Relaxed structures from a DFT study of Sc on Zn's site in ZnSe (F-43m)

They can include metastable forms and reference structures, such as a clean host or a free molecule. Learned potentials proposed many of the starting structures, and made any amorphous part.

A periodic cell (ScSe27Zn26, charge +1), relaxed in r2SCAN:
54
Lattice="-8.4998 0 8.4998 0 8.4998 8.4998 -8.4998 8.4998 0" pbc="T T T"
Zn -2.867 2.875 0.04
Zn -5.618 5.629 0.03
Zn -5.664 2.845 2.837
Zn -2.838 5.673 2.839
Zn -2.876 0.05 2.878
Zn -0.037 2.875 2.866
Zn -8.466 5.624 2.882
Zn -5.636 8.488 2.863
Se -4.247 4.248 4.25
Se -7.082 7.086 4.255
Se -9.912 9.916 4.262
Zn -5.62 0.051 5.619
Zn -8.468 2.869 5.639
Zn -0.033 5.631 5.62
Zn -2.865 8.486 5.638
Zn -2.833 2.846 5.665
Zn -11.325 5.681 5.672
Zn -5.659 5.671 5.659
Zn -8.5 8.503 5.678
Zn -5.676 11.331 5.675
Se -7.083 4.264 7.081
Se -9.915 7.082 7.083
Se -4.256 7.086 7.084
Se -12.736 9.917 7.085
Se -7.083 9.915 7.084
Se -9.911 12.745 7.087
Zn -5.635 2.876 8.459
Zn -2.88 5.63 8.467
Zn -8.5 5.684 8.499
Zn -11.321 8.504 8.499
Zn -5.678 8.505 8.5
Zn -8.5 11.326 8.499
Sc -8.491 16.929 8.51
Se -9.916 4.264 9.918
Se -12.743 7.087 9.918
Se -7.082 7.083 9.916
Se -9.915 9.915 9.916
Se -4.261 9.916 9.917
Se -12.756 12.743 9.925
Se -7.085 12.744 9.914
Se -15.544 9.975 9.953
Se -10.002 15.509 10.001
Zn -5.675 5.68 11.324
Zn -8.5 8.504 11.32
Zn -11.326 11.331 11.322
Se -9.916 7.088 12.745
Se -7.086 9.917 12.739
Se -15.572 12.743 12.745
Se -12.748 15.576 12.749
Se -12.748 9.932 12.751
Se -9.928 12.739 12.757
Se -15.497 15.512 15.499
Se -9.95 9.962 15.558
Se -12.741 12.741 15.572

A periodic cell (ScSe27Zn26, charge -1), relaxed in r2SCAN with forces of up to 0.18 eV/Å left:
54
Lattice="-8.4998 0 8.4998 0 8.4998 8.4998 -8.4998 8.4998 0" pbc="T T T"
Zn -2.848 2.837 0.016
Zn -5.577 5.558 0.049
Zn -2.826 5.623 2.844
Zn -5.714 8.495 2.798
Zn -8.464 5.572 2.917
Zn -11.386 8.525 2.92
Se -4.248 4.196 4.255
Se -7.063 7.039 4.264
Se -9.908 9.887 4.262
Zn -5.566 0.034 5.593
Zn -8.489 2.844 5.645
Zn -5.656 5.617 5.681
Zn -8.503 8.469 5.67
Zn -11.332 11.272 5.678
Zn -0.467 6.212 6.215
Se -4.309 7.111 7.042
Se -7.084 4.21 7.087
Se -9.929 7.042 7.075
Se -12.753 9.885 7.1
Se -7.081 9.878 7.08
Se -9.937 12.574 7.082
Zn -2.181 6.327 7.912
Sc -0.133 8.219 8.344
Zn -8.503 5.648 8.497
Zn -11.334 8.471 8.499
Zn -5.699 8.468 8.505
Zn -8.527 11.264 8.485
Zn -14.131 11.343 8.574
Se -12.739 12.825 9.832
Se -9.915 4.214 9.923
Se -12.745 7.045 9.942
Se -7.088 7.041 9.918
Se -15.639 9.893 9.881
Se -9.935 9.879 9.93
Se -4.255 9.88 9.916
Se -7.095 12.7 9.91
Se -9.982 15.507 10.174
Zn -11.434 11.38 11.225
Zn -8.502 8.47 11.298
Zn -5.67 11.307 11.33
Zn -14.197 13.995 11.321
Zn -16.943 11.351 11.39
Se -9.968 7.119 12.69
Se -7.088 9.882 12.742
Se -12.841 9.97 12.671
Se -9.943 12.68 12.745
Se -12.763 15.532 12.728
Se -15.692 12.834 12.798
Zn -11.46 8.531 14.051
Zn -14.281 11.377 14.086
Zn -11.346 14.141 14.152
Se -10.013 9.966 15.485
Se -15.296 15.508 15.517
Se -12.749 12.675 15.562

A periodic cell (ScSe27Zn26, charge -3), relaxed in r2SCAN with forces of up to 0.11 eV/Å left:
54
Lattice="-8.4998 0 8.4998 0 8.4998 8.4998 -8.4998 8.4998 0" pbc="T T T"
Zn -1.991 1.976 0.853
Se -4.254 4.255 4.222
Se -7.087 7.1 4.211
Se -9.925 9.905 4.25
Zn -2.842 2.838 5.647
Zn -5.659 5.704 5.623
Zn -8.515 8.493 5.663
Se -7.093 4.274 7.023
Se -4.246 7.129 7.034
Se -9.943 7.074 7.06
Se -12.766 9.915 7.059
Se -7.087 9.921 7.054
Se -9.929 12.752 7.06
Zn -5.642 2.899 8.436
Zn -2.889 5.658 8.437
Sc -8.71 0.237 8.48
Zn -8.53 5.666 8.469
Zn -11.357 8.491 8.492
Zn -5.699 8.508 8.48
Zn -8.513 11.32 8.478
Se -12.77 7.055 9.879
Se -7.096 7.065 9.887
Se -9.942 9.925 9.901
Se -15.473 10.008 9.939
Se -12.787 12.795 9.895
Se -7.077 12.758 9.862
Se -9.886 4.328 9.962
Se -4.348 9.877 9.961
Se -10.011 15.487 9.959
Zn -8.485 2.87 11.35
Zn -11.337 5.693 11.305
Zn -14.125 8.502 11.307
Zn -8.522 8.493 11.299
Zn -11.357 11.375 11.307
Zn -5.683 11.354 11.295
Zn -8.462 14.158 11.294
Zn -5.702 5.678 11.364
Zn -2.889 8.49 11.359
Se -9.897 7.046 12.727
Se -7.069 9.908 12.686
Se -12.79 9.962 12.701
Se -9.951 12.833 12.68
Se -15.551 12.729 12.811
Se -12.774 15.548 12.809
Zn -11.364 8.508 14.008
Zn -8.451 11.433 13.966
Zn -5.711 8.494 14.169
Zn -16.966 14.174 14.179
Zn -14.063 11.399 14.262
Zn -11.418 14.084 14.252
Se -9.962 10.046 15.191
Se -15.571 15.561 15.636
Se -12.575 12.583 15.734
Zn -14.057 14.059 16.891

A periodic cell (ScSe27Zn26, charge -2, net moment 1 μB), relaxed in r2SCAN with forces of up to 0.14 eV/Å left:
54
Lattice="-8.4998 0 8.4998 0 8.4998 8.4998 -8.4998 8.4998 0" pbc="T T T"
Zn -5.584 5.573 0.028
Zn -2.826 5.625 2.837
Zn -5.714 8.502 2.795
Zn -8.483 5.58 2.91
Zn -11.382 8.511 2.916
Se -9.904 9.89 4.249
Se -4.251 4.196 4.25
Se -7.069 7.044 4.256
Zn -14.069 8.525 5.604
Zn -2.94 8.493 5.57
Zn -5.667 5.622 5.676
Zn -8.501 8.475 5.669
Zn -11.335 11.264 5.669
Zn -0.481 6.245 6.262
Se -7.086 4.204 7.087
Se -9.923 7.043 7.083
Se -4.319 7.089 7.052
Se -12.757 9.896 7.103
Se -7.073 9.886 7.076
Se -9.942 12.556 7.072
Zn -2.167 6.33 7.927
Sc -0.141 8.246 8.343
Zn -8.495 5.642 8.506
Zn -11.336 8.479 8.501
Zn -5.691 8.47 8.502
Zn -8.523 11.278 8.483
Zn -2.84 11.323 8.504
Zn -14.134 11.355 8.582
Se -12.722 12.824 9.829
Se -9.914 4.206 9.921
Se -12.747 7.048 9.937
Se -7.081 7.045 9.926
Se -15.628 9.901 9.884
Se -9.936 9.892 9.933
Se -4.258 9.883 9.919
Se -7.097 12.717 9.905
Se -10.007 15.482 10.187
Zn -11.44 11.382 11.245
Zn -8.505 8.477 11.305
Zn -5.676 11.309 11.324
Zn -14.195 13.994 11.323
Zn -16.93 11.356 11.381
Se -9.953 7.098 12.682
Se -12.827 9.944 12.683
Se -7.084 9.885 12.741
Se -12.769 15.531 12.725
Se -9.95 12.681 12.753
Se -15.689 12.828 12.807
Zn -14.261 11.38 14.078
Zn -8.502 11.329 14.154
Zn -11.346 14.143 14.155
Se -10.05 9.979 15.448
Se -15.284 15.49 15.491
Se -12.743 12.678 15.558

A periodic cell (ScSe27Zn26, net moment 1 μB), relaxed in r2SCAN with forces of up to 0.19 eV/Å left:
54
Lattice="-8.4998 0 8.4998 0 8.4998 8.4998 -8.4998 8.4998 0" pbc="T T T"
Zn -2.87 2.872 0.012
Zn -5.634 5.637 0.002
Zn -5.674 2.843 2.837
Zn -8.5 5.652 2.849
Zn -0.022 2.874 2.858
Se -4.251 4.252 4.249
Se -7.088 7.085 4.243
Se -9.921 9.916 4.24
Zn -8.488 2.872 5.636
Zn -0.008 5.652 5.643
Zn -2.872 8.502 5.633
Zn -2.831 2.841 5.658
Zn -11.33 5.678 5.662
Zn -5.669 5.682 5.657
Zn -8.504 8.512 5.661
Se -7.08 4.258 7.075
Se -9.917 7.086 7.081
Se -4.256 7.082 7.079
Se -12.749 9.922 7.069
Se -7.085 9.916 7.083
Se -9.919 12.752 7.077
Sc -8.496 0.001 8.497
Zn -5.639 2.871 8.483
Zn -2.87 5.639 8.492
Zn -8.501 5.677 8.496
Zn -11.338 8.514 8.492
Zn -5.666 8.512 8.501
Zn -8.502 11.348 8.496
Se -9.925 4.261 9.919
Se -12.748 7.084 9.915
Se -7.086 7.086 9.915
Se -9.915 9.916 9.913
Se -4.257 9.923 9.927
Se -12.759 12.747 9.925
Se -7.084 12.751 9.918
Se -15.483 10.024 10.013
Se -10.024 15.489 9.99
Zn -11.337 5.684 11.336
Zn -5.674 5.677 11.329
Zn -8.5 8.512 11.334
Zn -11.333 11.343 11.322
Zn -14.137 8.502 11.36
Zn -2.863 8.5 11.353
Se -12.752 9.936 12.746
Se -15.581 12.752 12.749
Se -9.923 12.75 12.745
Se -12.752 15.576 12.747
Se -9.917 7.086 12.752
Se -7.082 9.918 12.755
Zn -5.643 8.5 14.139
Zn -14.173 11.344 14.168
Se -10.023 10.022 15.485
Se -15.479 15.484 15.502
Se -12.743 12.748 15.567

A periodic cell (ScSe64Zn63, charge +1), relaxed in r2SCAN:
128
Lattice="-11.333 0 11.333 0 11.333 11.333 -11.333 11.333 0" pbc="T T T"
Zn -2.882 2.884 0.036
Zn -5.663 5.665 0.013
Zn -8.443 8.446 0.031
Zn -5.678 2.847 2.845
Zn -8.489 5.658 2.845
Zn -2.844 5.682 2.844
Zn -5.657 8.493 2.843
Zn -2.89 0.035 2.889
Zn -0.036 2.886 2.883
Zn -11.303 8.445 2.891
Zn -8.45 11.306 2.883
Se -4.253 4.254 4.253
Se -7.082 7.082 4.252
Se -9.915 9.915 4.261
Se -12.752 12.751 4.263
Zn -5.667 0.014 5.667
Zn -8.489 2.847 5.657
Zn -2.845 2.848 5.677
Zn -11.321 5.664 5.671
Zn -5.667 5.671 5.667
Zn -0.012 5.666 5.663
Zn -14.164 8.503 5.679
Zn -8.49 8.492 5.677
Zn -2.844 8.493 5.657
Zn -11.334 11.335 5.687
Zn -5.666 11.323 5.667
Zn -8.503 14.165 5.676
Se -7.081 4.254 7.081
Se -9.916 7.085 7.085
Se -4.252 7.082 7.082
Se -12.751 9.917 7.088
Se -7.085 9.916 7.086
Se -15.582 12.752 7.084
Se -9.917 12.75 7.088
Se -12.751 15.582 7.084
Zn -8.444 0.036 8.444
Zn -0.032 8.446 8.443
Zn -5.656 2.848 8.488
Zn -11.299 2.884 8.452
Zn -14.163 5.677 8.503
Zn -8.49 5.681 8.489
Zn -2.845 5.659 8.488
Zn -16.988 8.503 8.502
Zn -11.33 8.505 8.502
Zn -5.677 8.492 8.49
Zn -14.165 11.34 8.502
Zn -8.503 11.332 8.503
Zn -2.883 11.305 8.451
Zn -11.338 14.166 8.502
Zn -5.676 14.165 8.503
Zn -8.502 16.99 8.502
Se -9.916 4.263 9.915
Se -12.751 7.088 9.916
Se -7.085 7.084 9.916
Se -15.579 9.917 9.915
Se -9.916 9.917 9.917
Se -4.261 9.915 9.916
Se -12.749 12.749 9.917
Se -18.403 12.751 9.914
Se -7.088 12.75 9.917
Se -15.582 15.582 9.915
Se -9.916 15.578 9.917
Se -12.752 18.405 9.915
Zn -8.45 2.886 11.297
Zn -11.333 5.691 11.333
Zn -5.67 5.665 11.321
Zn -2.89 8.446 11.302
Zn -14.164 8.505 11.336
Zn -8.502 8.505 11.33
Zn -16.98 11.335 11.332
Zn -11.333 11.335 11.333
Zn -5.688 11.335 11.334
Zn -14.164 14.166 11.328
Zn -8.503 14.166 11.337
Zn -11.334 16.982 11.333
Sc -11.331 22.648 11.336
Se -12.749 9.917 12.75
Se -9.917 12.749 12.75
Se -15.579 12.75 12.749
Se -12.75 15.578 12.75
Se -12.751 4.263 12.751
Se -15.581 7.085 12.751
Se -9.916 7.088 12.751
Se -18.405 9.916 12.751
Se -7.088 9.916 12.751
Se -21.193 12.81 12.806
Se -4.263 12.75 12.753
Se -18.406 15.591 12.756
Se -7.084 15.581 12.752
Se -15.598 18.4 12.758
Se -9.915 18.405 12.752
Se -12.818 21.183 12.817
Zn -8.503 5.678 14.163
Zn -11.337 8.505 14.164
Zn -5.679 8.503 14.164
Zn -14.164 11.333 14.163
Zn -8.502 11.34 14.165
Zn -16.99 14.166 14.164
Zn -11.329 14.166 14.164
Zn -14.165 16.989 14.165
Se -12.75 7.085 15.582
Se -15.581 9.916 15.581
Se -9.916 9.916 15.579
Se -18.404 12.756 15.595
Se -12.75 12.75 15.579
Se -7.084 12.751 15.583
Se -21.243 15.592 15.593
Se -15.583 15.58 15.584
Se -9.915 15.581 15.583
Se -18.417 18.414 15.583
Se -12.757 18.399 15.599
Se -15.596 21.24 15.597
Zn -8.502 8.503 16.988
Zn -11.333 11.335 16.98
Zn -14.164 14.165 16.991
Zn -17 17.001 17
Se -12.751 9.915 18.406
Se -15.594 12.755 18.406
Se -9.914 12.751 18.404
Se -18.415 15.58 18.416
Se -12.756 15.59 18.408
Se -21.242 18.4 18.402
Se -15.582 18.413 18.418
Se -18.403 21.241 18.403
Se -12.805 12.806 21.196
Se -15.592 15.59 21.244
Se -18.4 18.399 21.243
Se -21.182 21.183 21.182

A periodic cell (ScSe27Zn26, charge +1), relaxed in HSE06:
54
Lattice="-8.4998 0 8.4998 0 8.4998 8.4998 -8.4998 8.4998 0" pbc="T T T"
Zn -2.867 2.875 0.04
Zn -5.618 5.629 0.03
Zn -5.664 2.845 2.837
Zn -2.838 5.673 2.839
Zn -2.876 0.05 2.878
Zn -0.037 2.875 2.866
Zn -8.466 5.624 2.882
Zn -5.636 8.488 2.863
Se -4.247 4.248 4.25
Se -7.082 7.086 4.255
Se -9.912 9.916 4.262
Zn -5.62 0.051 5.619
Zn -8.468 2.869 5.639
Zn -0.033 5.631 5.62
Zn -2.865 8.486 5.638
Zn -2.833 2.846 5.665
Zn -11.325 5.681 5.672
Zn -5.659 5.671 5.659
Zn -8.5 8.503 5.678
Zn -5.676 11.331 5.675
Se -7.083 4.264 7.081
Se -9.915 7.082 7.083
Se -4.256 7.086 7.084
Se -12.736 9.917 7.085
Se -7.083 9.915 7.084
Se -9.911 12.745 7.087
Zn -5.635 2.876 8.459
Zn -2.88 5.63 8.467
Zn -8.5 5.684 8.499
Zn -11.321 8.504 8.499
Zn -5.678 8.505 8.5
Zn -8.5 11.326 8.499
Sc -8.491 16.929 8.51
Se -9.916 4.264 9.918
Se -12.743 7.087 9.918
Se -7.082 7.083 9.916
Se -9.915 9.915 9.916
Se -4.261 9.916 9.917
Se -12.756 12.743 9.925
Se -7.085 12.744 9.914
Se -15.544 9.975 9.953
Se -10.002 15.509 10.001
Zn -5.675 5.68 11.324
Zn -8.5 8.504 11.32
Zn -11.326 11.331 11.322
Se -9.916 7.088 12.745
Se -7.086 9.917 12.739
Se -15.572 12.743 12.745
Se -12.748 15.576 12.749
Se -12.748 9.932 12.751
Se -9.928 12.739 12.757
Se -15.497 15.512 15.499
Se -9.95 9.962 15.558
Se -12.741 12.741 15.572

A periodic cell (ScSe27Zn26, net moment 1 μB), relaxed in HSE06:
54
Lattice="-8.4998 0 8.4998 0 8.4998 8.4998 -8.4998 8.4998 0" pbc="T T T"
Zn -2.85 2.859 0.007
Zn -5.672 2.841 2.837
Zn -2.86 0.006 2.856
Zn -8.502 5.65 2.851
Se -7.087 7.084 4.242
Se -9.916 9.915 4.244
Se -4.249 4.25 4.251
Zn -5.641 0.006 5.644
Zn -2.859 8.503 5.645
Zn -2.828 2.841 5.662
Zn -8.494 2.857 5.653
Zn -11.326 5.677 5.667
Zn -5.67 5.678 5.659
Zn -8.502 8.508 5.662
Zn -5.671 11.334 5.671
Se -7.08 4.255 7.08
Se -9.912 7.087 7.085
Se -4.254 7.08 7.082
Se -12.746 9.921 7.077
Se -7.087 9.911 7.087
Se -9.915 12.751 7.083
Zn -5.649 2.86 8.494
Zn -14.126 5.634 8.503
Zn -2.871 5.636 8.496
Zn -8.499 5.675 8.499
Zn -11.335 8.509 8.495
Zn -5.665 8.509 8.502
Zn -8.5 11.343 8.499
Sc -8.491 16.969 8.503
Se -9.917 4.256 9.921
Se -12.744 7.081 9.918
Se -7.085 7.087 9.916
Se -9.911 9.911 9.913
Se -4.252 9.92 9.923
Se -12.758 12.74 9.928
Se -7.083 12.751 9.918
Se -15.499 9.991 9.994
Se -10.02 15.495 9.991
Zn -8.506 2.859 11.349
Zn -11.33 5.678 11.34
Zn -5.673 5.677 11.331
Zn -8.497 8.509 11.336
Zn -11.327 11.335 11.327
Zn -14.137 8.504 11.357
Se -15.576 12.744 12.749
Se -9.91 7.084 12.758
Se -12.746 9.931 12.751
Se -7.081 9.915 12.757
Se -9.92 12.743 12.753
Se -12.749 15.575 12.751
Zn -8.499 5.65 14.147
Se -9.996 9.987 15.513
Se -15.478 15.49 15.509
Se -12.736 12.739 15.571

A periodic cell (ScSe27Zn26, charge -1), relaxed in HSE06:
54
Lattice="-8.4998 0 8.4998 0 8.4998 8.4998 -8.4998 8.4998 0" pbc="T T T"
Zn -2.848 2.837 0.013
Zn -5.574 5.562 0.045
Zn -2.824 5.618 2.838
Zn -5.714 8.497 2.798
Zn -8.466 5.572 2.919
Zn -11.39 8.529 2.925
Se -4.248 4.199 4.253
Se -7.067 7.043 4.264
Se -9.897 9.892 4.253
Zn -5.561 0.039 5.596
Zn -5.664 5.613 5.679
Zn -8.503 8.474 5.674
Zn -11.336 11.268 5.669
Zn -0.471 6.208 6.214
Se -4.319 7.105 7.042
Se -7.086 4.205 7.095
Se -9.927 7.044 7.08
Se -12.756 9.898 7.11
Se -7.072 9.883 7.077
Se -9.938 12.571 7.079
Zn -2.205 6.303 7.929
Sc -0.136 8.205 8.341
Zn -8.499 5.651 8.503
Zn -11.334 8.477 8.5
Zn -5.697 8.472 8.511
Zn -8.52 11.264 8.487
Zn -14.131 11.351 8.587
Se -12.71 12.842 9.806
Se -9.907 4.207 9.92
Se -12.743 7.048 9.94
Se -7.077 7.038 9.929
Se -15.648 9.876 9.87
Se -9.938 9.889 9.932
Se -4.257 9.889 9.919
Se -7.097 12.707 9.905
Se -9.987 15.504 10.174
Zn -11.445 11.384 11.224
Zn -8.499 8.476 11.297
Zn -5.674 11.316 11.327
Zn -14.195 13.979 11.318
Zn -16.93 11.355 11.387
Se -9.964 7.112 12.683
Se -7.086 9.889 12.741
Se -12.834 9.958 12.677
Se -9.956 12.68 12.743
Se -12.774 15.521 12.72
Se -15.707 12.846 12.817
Zn -11.447 8.519 14.062
Zn -8.492 11.343 14.146
Zn -14.282 11.38 14.075
Zn -11.347 14.147 14.153
Se -10.002 9.953 15.496
Se -15.299 15.506 15.512
Se -12.751 12.676 15.55

A periodic cell (ScSe27Zn26, charge -2, net moment 1 μB), relaxed in HSE06:
54
Lattice="-8.4998 0 8.4998 0 8.4998 8.4998 -8.4998 8.4998 0" pbc="T T T"
Zn -2.824 5.62 2.826
Zn -5.706 8.504 2.8
Zn -11.376 8.499 2.901
Se -9.901 9.89 4.236
Se -4.248 4.198 4.251
Se -7.07 7.041 4.253
Zn -14.068 8.52 5.611
Zn -2.917 8.488 5.594
Zn -5.677 5.615 5.675
Zn -8.501 8.482 5.662
Zn -11.325 11.259 5.671
Zn -0.494 6.255 6.273
Se -4.35 7.091 7.047
Se -7.092 4.199 7.092
Se -9.926 7.05 7.079
Se -12.759 9.903 7.109
Se -7.074 9.886 7.073
Se -9.954 12.56 7.08
Zn -2.185 6.37 7.943
Sc -8.606 16.731 8.384
Zn -8.499 5.647 8.504
Zn -11.341 8.485 8.503
Zn -5.698 8.475 8.504
Zn -8.533 11.275 8.474
Zn -2.837 11.316 8.483
Zn -5.617 14.086 8.51
Zn -14.124 11.36 8.596
Se -12.701 12.844 9.818
Se -9.909 4.196 9.913
Se -12.752 7.04 9.93
Se -7.079 7.041 9.93
Se -15.606 9.901 9.895
Se -9.935 9.888 9.936
Se -4.255 9.889 9.914
Se -7.101 12.707 9.901
Se -10.003 15.473 10.194
Zn -11.446 11.379 11.243
Zn -8.502 8.478 11.308
Zn -5.678 11.318 11.317
Zn -14.184 13.986 11.328
Zn -16.908 11.353 11.385
Zn -8.492 14.079 11.4
Se -9.954 7.092 12.667
Se -12.817 9.937 12.692
Se -7.081 9.897 12.742
Se -12.769 15.533 12.72
Se -9.955 12.677 12.753
Se -15.694 12.841 12.817
Zn -14.261 11.377 14.07
Zn -11.355 14.145 14.149
Zn -8.523 11.322 14.164
Se -10.027 9.956 15.471
Se -15.29 15.482 15.455
Se -12.751 12.681 15.558

A periodic cell (ScSe27Zn26, charge +1), relaxed in DD-RSH-CAM:
54
Lattice="-8.4998 0 8.4998 0 8.4998 8.4998 -8.4998 8.4998 0" pbc="T T T"
Zn -2.863 2.872 0.037
Zn -5.615 5.626 0.03
Zn -5.666 2.846 2.835
Zn -2.838 5.675 2.838
Zn -2.879 0.047 2.879
Zn -0.036 2.876 2.865
Zn -8.469 5.623 2.885
Zn -5.631 8.484 2.868
Se -4.249 4.251 4.251
Se -7.084 7.089 4.254
Se -9.912 9.917 4.259
Zn -5.62 0.048 5.619
Zn -8.467 2.87 5.639
Zn -0.032 5.627 5.616
Zn -2.866 8.483 5.635
Zn -2.833 2.846 5.665
Zn -11.323 5.679 5.676
Zn -5.662 5.674 5.66
Zn -8.5 8.505 5.678
Zn -5.676 11.328 5.676
Se -7.084 4.263 7.082
Se -9.914 7.085 7.085
Se -4.256 7.088 7.084
Se -12.739 9.917 7.085
Se -7.085 9.915 7.086
Se -9.911 12.748 7.088
Zn -5.635 2.876 8.46
Zn -2.884 5.627 8.467
Zn -8.5 5.684 8.499
Zn -11.322 8.505 8.499
Zn -5.678 8.505 8.5
Zn -8.5 11.328 8.499
Sc -8.492 16.94 8.508
Se -9.916 4.264 9.917
Se -12.744 7.089 9.915
Se -7.084 7.085 9.915
Se -9.913 9.915 9.914
Se -4.259 9.917 9.915
Se -12.755 12.741 9.93
Se -7.086 12.748 9.913
Se -15.546 9.963 9.95
Se -9.988 15.518 9.988
Zn -5.676 5.68 11.322
Zn -8.499 8.506 11.321
Zn -11.324 11.327 11.323
Se -9.915 7.09 12.745
Se -7.086 9.918 12.741
Se -15.569 12.742 12.744
Se -12.748 9.93 12.752
Se -9.929 12.738 12.758
Se -12.749 15.568 12.75
Se -15.51 15.519 15.512
Se -9.945 9.952 15.559
Se -12.741 12.74 15.571

A periodic cell (ScSe27Zn26, charge -1), relaxed in DD-RSH-CAM:
54
Lattice="-8.4998 0 8.4998 0 8.4998 8.4998 -8.4998 8.4998 0" pbc="T T T"
Zn -2.845 2.832 0.012
Zn -5.569 5.56 0.046
Zn -2.823 5.615 2.837
Zn -5.715 8.497 2.797
Zn -8.466 5.57 2.922
Zn -11.391 8.53 2.924
Se -4.251 4.199 4.25
Se -7.066 7.044 4.265
Se -9.895 9.892 4.253
Zn -5.561 0.041 5.594
Zn -5.665 5.609 5.68
Zn -8.501 8.473 5.676
Zn -11.342 11.265 5.664
Zn -0.458 6.185 6.199
Se -4.328 7.103 7.042
Se -7.088 4.204 7.096
Se -9.928 7.044 7.079
Se -12.756 9.898 7.112
Se -7.071 9.883 7.077
Se -9.94 12.561 7.078
Zn -2.223 6.275 7.942
Sc -8.631 16.703 8.344
Zn -8.499 5.651 8.503
Zn -11.332 8.476 8.502
Zn -5.697 8.472 8.514
Zn -8.517 11.261 8.49
Zn -14.125 11.358 8.584
Se -12.697 12.866 9.79
Se -9.907 4.207 9.918
Se -12.741 7.049 9.943
Se -7.077 7.04 9.93
Se -15.655 9.878 9.862
Se -9.938 9.89 9.935
Se -4.258 9.892 9.918
Se -7.1 12.711 9.902
Se -9.977 15.513 10.176
Zn -11.445 11.392 11.216
Zn -8.497 8.475 11.299
Zn -5.678 11.316 11.324
Zn -14.194 13.985 11.318
Zn -16.932 11.361 11.392
Se -9.964 7.11 12.677
Se -7.087 9.891 12.74
Se -12.836 9.967 12.676
Se -9.959 12.676 12.744
Se -12.775 15.518 12.718
Se -15.721 12.869 12.828
Zn -11.442 8.512 14.066
Zn -8.494 11.339 14.149
Zn -14.289 11.387 14.076
Zn -11.348 14.145 14.152
Se -9.994 9.944 15.504
Se -12.749 12.673 15.547
Se -15.294 15.514 15.522

A periodic cell (ScSe27Zn26, net moment 1 μB), relaxed in DD-RSH-CAM with forces of up to 0.14 eV/Å left:
54
Lattice="-8.4998 0 8.4998 0 8.4998 8.4998 -8.4998 8.4998 0" pbc="T T T"
Zn -2.848 2.857 0.008
Zn -5.671 2.84 2.837
Zn -8.503 5.652 2.85
Zn -2.857 0.007 2.855
Se -7.088 7.085 4.241
Se -9.915 9.916 4.244
Se -4.249 4.251 4.25
Zn -5.644 0.007 5.645
Zn -2.855 8.504 5.648
Zn -2.828 2.84 5.663
Zn -8.495 2.852 5.657
Zn -11.325 5.675 5.667
Zn -5.67 5.678 5.659
Zn -8.501 8.507 5.662
Zn -5.671 11.333 5.67
Se -7.081 4.256 7.079
Se -9.912 7.087 7.085
Se -4.253 7.082 7.082
Se -12.747 9.921 7.078
Se -7.087 9.912 7.087
Se -9.914 12.752 7.082
Zn -5.65 2.859 8.492
Zn -14.126 5.633 8.505
Zn -2.871 5.636 8.495
Zn -8.499 5.674 8.499
Zn -11.335 8.508 8.496
Zn -5.665 8.508 8.502
Zn -8.5 11.342 8.499
Sc -8.492 16.969 8.503
Se -9.916 4.257 9.921
Se -12.745 7.083 9.918
Se -7.085 7.088 9.916
Se -9.911 9.912 9.912
Se -4.251 9.92 9.922
Se -12.758 12.74 9.929
Se -7.083 12.752 9.918
Se -15.506 9.985 9.982
Se -10.015 15.501 9.983
Zn -8.505 2.855 11.345
Zn -11.33 5.678 11.34
Zn -5.673 5.676 11.331
Zn -8.498 8.508 11.336
Zn -11.327 11.333 11.328
Zn -14.141 8.505 11.354
Se -15.577 12.744 12.749
Se -9.91 7.086 12.758
Se -12.746 9.928 12.751
Se -7.083 9.916 12.757
Se -9.919 12.742 12.753
Se -12.749 15.575 12.751
Zn -8.498 5.653 14.149
Se -9.989 9.98 15.525
Se -15.482 15.497 15.518
Se -12.737 12.739 15.57

A periodic cell (ScSe27Zn26, charge -2, net moment 1 μB), relaxed in DD-RSH-CAM:
54
Lattice="-8.4998 0 8.4998 0 8.4998 8.4998 -8.4998 8.4998 0" pbc="T T T"
Zn -2.824 5.615 2.823
Zn -5.706 8.505 2.801
Zn -11.38 8.504 2.902
Se -4.251 4.199 4.248
Se -9.898 9.892 4.236
Se -7.069 7.041 4.254
Zn -14.069 8.523 5.608
Zn -2.91 8.477 5.599
Zn -5.68 5.61 5.675
Zn -8.499 8.481 5.663
Zn -11.332 11.255 5.666
Zn -0.482 6.233 6.254
Se -4.358 7.087 7.049
Se -7.094 4.198 7.093
Se -9.927 7.05 7.079
Se -12.761 9.904 7.111
Se -7.071 9.887 7.073
Se -9.953 12.55 7.078
Zn -2.199 6.337 7.951
Sc -8.601 16.73 8.39
Zn -8.499 5.647 8.504
Zn -11.341 8.483 8.505
Zn -5.697 8.474 8.507
Zn -8.529 11.271 8.478
Zn -2.831 11.311 8.481
Zn -5.613 14.085 8.51
Zn -14.12 11.365 8.596
Se -12.69 12.866 9.803
Se -9.908 4.195 9.911
Se -12.752 7.042 9.932
Se -7.079 7.043 9.929
Se -15.611 9.903 9.893
Se -9.936 9.89 9.938
Se -4.257 9.894 9.914
Se -7.103 12.711 9.898
Se -10.002 15.482 10.196
Zn -11.446 11.387 11.237
Zn -8.5 8.478 11.308
Zn -5.681 11.32 11.315
Zn -14.184 13.991 11.328
Zn -16.909 11.36 11.389
Zn -8.492 14.079 11.399
Se -9.953 7.088 12.655
Se -12.816 9.944 12.693
Se -7.083 9.9 12.741
Se -12.771 15.531 12.719
Se -9.955 12.676 12.753
Se -15.708 12.864 12.829
Zn -14.268 11.384 14.071
Zn -11.354 14.143 14.149
Zn -8.524 11.318 14.167
Se -10.019 9.946 15.478
Se -15.286 15.493 15.466
Se -12.749 12.678 15.556
